DFT results

SevenNet-0+D3(BJ) (machine-learned potential) predicts that ordered GaSe<sub>0.5</sub>S<sub>0.5</sub> in P3m1, trigonal has an average volume per atom of 23.0 Å3/atom.

DFT (LDA) predicts that CuSbPCl in P3m1, trigonal (-0.75% biaxial strain in the (0001) plane) has an average volume per atom of 19.8 Å3/atom.

Experimentally, Ni (Fm-3m) has a Debye temperature of 450 K (low-temperature value). DFT (PBE) predicts that Ni (nickel) has a Debye characteristic temperature from elastic data of 487.8 K.

DFT (PBEsol) gives IrCoNiSi6 in Imm2 a theoretical bandgap energy of 0.00 eV.

DFT (LDA) predicts that ordered GeS<sub>0.25</sub>Se<sub>0.75</sub> in Pm, monoclinic (+1.2% biaxial strain in the (001) plane) has a harmonic average of the effective mass of holes over crystal directions of 0.505 m_0.

Measurements on CrBr3 (R-3) find an ordered moment of 2.83 μB (rhombohedral BiI3 type, for Cr, polarized neutron diffraction). DFT (LDA) gives CrBr3 in R-3 a maximum local spin moment of 3.270 Bohr magnetons.

rev-vdW-DF2 predicts that PbO in Pmn21 (+1.5% biaxial strain in the (010) plane) has an ε<sub>⊥</sub> (normal to the (010) plane) of -0.991 %.

DFT (PBEsol) gives Sc<sub>3</sub>BN<sub>4</sub> in Pm, monoclinic (at 3 GPa) an average volume per atom of 11.6 Å3/atom.